DFT results

We ran DFT (PBEsol) on BeHgZn2Se4 in R3m and found that its atomic volume is 22.5 Å3/atom.
When InAu2Al2P5 in C2221 is calculated with r2SCAN meta-GGA, the ΔHf is -0.19 eV per atom.
We ran v2-sregTM on Ti6IrPt in Pm-3 and found that its average DOS within approximately ±0.2 eV of the Fermi level is 1.305 states/eV per atom.
When SrBiCuS2Se in Cmcm is calculated with r2SCAN meta-GGA, the ΔHf is -1.02 eV per atom.
When niobium disulphide in R-3m ((0001) biaxial strain, ε = +2.4%) is calculated with HSE06+D3(BJ), the average DOS within approximately ±0.2 eV of the Fermi level is 0.587 states/eV per atom and the average Fermi velocity is 4.876 10⁵ m/s.
We ran r2SCAN-L on Ba2LaSbO6 in P4/mmm (lattice parameters set to Ba2TlSbO6 values) and found that its average DOS within approximately ±0.2 eV of the Fermi level is 0.189 states/eV per atom.
We ran AM05 on CoPd2CuSn4 in P3m1 and found that its average DOS within approximately ±0.2 eV of the Fermi level is 0.576 states/eV per atom.
When MnPt7 in I4/mmm (uniaxial strain ∥ [110]: +0.5%) is calculated with DFT (PBEsol), the average DOS within approximately ±0.2 eV of the Fermi level is 1.138 states/eV per atom, the near-EF spin polarization is 23.11 %, the largest on-site spin moment is 3.641 μ_B, the E_strained − E_unstrained is 0.280 meV atom⁻¹ and the axial stress under uniaxial loading (tensile positive) is 1.277 GPa.
When MoW2Al6 in C222 is calculated with DFT (PBEsol), the average DOS within approximately ±0.2 eV of the Fermi level is 0.712 states/eV per atom.
We ran DFT (PBEsol) on TiFeO3 in R-3m (on the lattice of TiRuO3) (remark: doubtful) and found that its average nearest-neighbor distance ⟨dNN⟩ is 2.015 Å and its ⟨d⟩ from the Fe site to its 6 NNs is 1.925 Å.
We ran DFT (PBEsol) on LaAgTiO4 in P4/nmm (P = 3 GPa) and found that its electron effective mass is 0.64 m_e.
We ran rev-vdW-DF2 on ordered GaSe0.5S0.5 in R3m (R3m site ordering, fraction of unlike pairs = 50%) and found that its configurational energy (P2/m ordering taken as zero) is 2.153 meV atom⁻¹.
We ran PBE0 on Si3C4 in C2/m and found that its calculated minimum vertical band gap is 3.134 eV.
We ran DFT (PBEsol) on NiGaSe2 in P-4m2 and found that its c13 is 65.86 GPa, its c33 is 111.0 GPa, its c44 is 35.50 GPa, its ν (Hill average) is 0.357, its polycrystalline longitudinal sound velocity is 4.311 km/s and its transverse wave speed cT in a polycrystalline solid is 2.034 km/s.
When a two-dimensional structure of chromium(III) oxychloride (+0.5% in-plane uniaxial strain perpendicular to the shortest lattice vector) is calculated with r2SCAN meta-GGA, the in-plane strain perpendicular to the loading direction is -0.085 %.
We ran r2SCAN meta-GGA on Sc3RhCo2 in I4/mmm (at 1.5 GPa) and found that its average DOS within approximately ±0.4 eV of the Fermi level is 0.432 states/eV per atom, its near-EF spin polarization is 4.80 % and its largest on-site spin moment is 1.202 μ_B.
We ran DFT-LDA on Fe3CuO in Pm-3m and found that its average DOS within approximately ±0.2 eV of the Fermi level is 0.942 states/eV per atom, its near-EF spin polarization is -46.54 % and its largest on-site spin moment is 1.911 μ_B.
We ran DFT-LDA on Sr2NaAuO4 in P4/mmm and found that its electron effective mass is 0.67 m_e.
When Nb8Cd in I4/mmm is calculated with DFT (PBEsol), the lowest zone-centre optic mode frequency (negative when imaginary) is 94.89 cm-1.
We ran AM05 on SrAu3Ni2 in P6/mmm and found that its ΔHf is -0.26 eV per atom.
When Co4PtFe4 in I4/mmm is calculated with MACE-MPA-0 (machine-learned potential), the atomic volume is 12.2 Å3/atom.
We ran GLLB-SC on ordered Ta1.5Nb0.5O5 in Cm (P = 4 GPa) (remark: doubtful) and found that its electron effective mass is 0.59 m_e.
When Ba3Mg2Cu2As4 in P-3m1 (uniaxial strain ∥ [11-20]: +1%) is calculated with r2SCAN meta-GGA, the atomic volume is 26.0 Å3/atom.
We ran r2SCAN meta-GGA on Y3IrAl3SnGe in P-6 and found that its atomic volume is 20.7 Å3/atom.
We ran HSE06+D3 on phosphorus in R-3m (uniaxial strain ∥ [0001]: +1.2%) and found that its strain averaged over the two transverse directions is 0.017 %.
We ran r2SCAN meta-GGA on PbTiGeO5 in C2/c and found that its atomic volume is 13.0 Å3/atom.
When alpha-quartz silicon dioxide in P3221 is calculated with GW (G0W0 from PBEsol), the calculated bandgap energy is 8.83 eV. When it is measured, the band gap is 9.0 eV (quartz, approximate).
We ran HSE06 hybrid DFT on RbLiGeF6 in P312 ((11-20) biaxial strain, ε = +2%) and found that its atomic volume is 16.2 Å3/atom.
When W3MnSe8 in R-3m is calculated with HSE06 hybrid DFT, the net magnetization is 0.09 Bohr magnetons per atom.
When PdPt2Sb2 in R-3m is calculated with revTPSS, the calculated bandgap energy is 0.00 eV.
We ran HSE06 hybrid DFT on CoAgNi6 in P2/m (remark: doubtful: the cell isn't fully relaxed) and found that its average DOS within approximately ±0.2 eV of the Fermi level is 0.357 states/eV per atom, its near-EF spin polarization is -32.87 % and its largest on-site spin moment is 2.226 μ_B.
We ran SevenNet-0 (machine-learned potential) on zirconium dodecaboride in Fm-3m (remark: without LO-TO splitting) and found that its top zone-centre optical mode is 1089 cm-1. Experiment gives it a highest zone-centre phonon of 1090 cm⁻¹ (single crystal, polarised Raman scattering).